Computed values

| Compound | Space group | System | Theory | Remark | Volume [Å3/atom] | lab value |
|---|---|---|---|---|---|---|
| tetragonal SSeSn | I41md | +1.5% uniaxial strain along [110] | PET-MAD-S 1.6 (machine-learned potential) | - | 25.4 | - |
| tetragonal Au5SbZr | P4/mmm | - | PET-MAD-S 1.6 (machine-learned potential) | - | 20.7 | - |
| rhombohedral CsI3 | R-3m | - | PBEsol | - | 45.2 | CsI3 (Pnma): volume 47.45 Å³/atom (diffraction) |
| rhombohedral OPYZn | R-3m | - | HISS | - | 16.4 | - |
| K3In2Br5 | I4/mmm | - | PET-OMat-S (machine-learned potential) | - | 37.6 | - |
| hexagonal BN | - | +1.2% uniaxial strain along [1-100] | GFN1-xTB (tight binding) | - | 9.4 | unstrained BN (P63/mmc): volume 9.04 Å³/atom (diffraction) |
| stishovite (O2Si) | - | -3% uniaxial strain along [100] | BKS (force field) | - | 7.5 | unstrained O2Si (P42/mnm): volume 7.77 Å³/atom (diffraction) |
| orthorhombic AlB2GaP4 | Amm2 | -3% biaxial strain in the (001) plane | revM06 | - | 14.9 | - |
| tetragonal AgPdY2 | P4/mmm | -2% biaxial strain in the (110) plane | optPBE-vdW | - | 22.5 | - |
| hexagonal Ni2Zn3Zr | P6/mmm | - | HSE03 | - | 14.3 | - |
| Mn2CoSn | F-43m | +1% biaxial strain in the (111) plane | PBEsol | doubtful | 13.1 | - |
| rhombohedral HfO3Sn | R3m | - | PBEsol | - | 14.2 | - |